With r2SCAN+rVV10, we obtain for LaIrAs (lanthanum iridium arsenide) (P213) an atomic volume of 22.5 Å3/atom.
With r2SCAN meta-GGA, we obtain for CaCuO3 (calcium copper oxide) (Pm-3m) an atomic volume of 10.5 Å3/atom.
With r2SCAN meta-GGA, we obtain for Ni2Cu7Zn7Al3 intermetallic (R3m) an atomic volume of 12.4 Å3/atom.
Calculations on Br3GeK (R3c) with r2SCAN+rVV10 yield an atomic volume of 33.8 Å3/atom.
Calculations on BrIPd (Pmn21) with HSE06+D3 yield an atomic volume of 29.6 Å3/atom.
With r2SCAN meta-GGA, we obtain for Li2Sm2CuAs3 (lithium samarium copper arsenide) (P63mc) an atomic volume of 20.8 Å3/atom.
Calculations on 3R-MoSSe with r2SCAN+rVV10 yield an atomic volume of 19.2 Å3/atom.
With r2SCAN+rVV10, we obtain for KS8Sb5 (Pc) an atomic volume of 25.8 Å3/atom.
Calculations on SrTb2MgO5 (strontium terbium magnesium oxide) (Immm) with r2SCAN meta-GGA yield an atomic volume of 13.4 Å3/atom.
With HSE06 hybrid DFT, we obtain for BaAg2O4 (barium silver oxide) (I41/a) an atomic volume of 15.0 Å3/atom.
With r2SCAN+rVV10, we obtain for Ge2NaSi4 (Cmcm) an atomic volume of 19.8 Å3/atom.
Calculations on LiPt2Ga intermetallic (Fm-3m) with r2SCAN meta-GGA yield an atomic volume of 13.5 Å3/atom.
With r2SCAN meta-GGA, we obtain for FKO2Se (P21/m) an atomic volume of 18.3 Å3/atom.
Calculations on KAgTe (potassium silver telluride) (P4/nmm) with r2SCAN+rVV10 yield an atomic volume of 29.7 Å3/atom.
Experimentally, Cl2Pd (Pnnm) has a volume of 23.33 Å³/atom (diffraction). With rev-vdW-DF2, we obtain for γ-Cl2Pd an atomic volume of 22.2 Å3/atom.
With r2SCAN meta-GGA, we obtain for MgPt intermetallic (P213) an atomic volume of 16.0 Å3/atom.
With r2SCAN meta-GGA, we obtain for Sr3Pd3GeP2 (P-62m) an atomic volume of 22.7 Å3/atom.
With r2SCAN+rVV10, we obtain for SnHPO3·H2O (P1) an atomic volume of 11.4 Å3/atom.
Calculations on AlSbTeZn (R3m) with r2SCAN meta-GGA yield an atomic volume of 29.0 Å3/atom.
Calculations on LiSr2CuN2 (lithium strontium copper nitride) (Pmmm) with r2SCAN+rVV10 yield an atomic volume of 17.6 Å3/atom.
With BEEF-vdW, we obtain for Lu2ScOsC4 (lutetium scandium osmium carbide) (Immm) an atomic volume of 12.6 Å3/atom.
With optB88-vdW, we obtain for Ge4I2Te3 (Cm) an atomic volume of 31.0 Å3/atom.
With r2SCAN meta-GGA, we obtain for LiNbPtZn intermetallic (F-43m) an atomic volume of 14.5 Å3/atom.
Calculations on stannite-type Cu2MnSe4Sn with r2SCAN meta-GGA yield an atomic volume of 23.7 Å3/atom.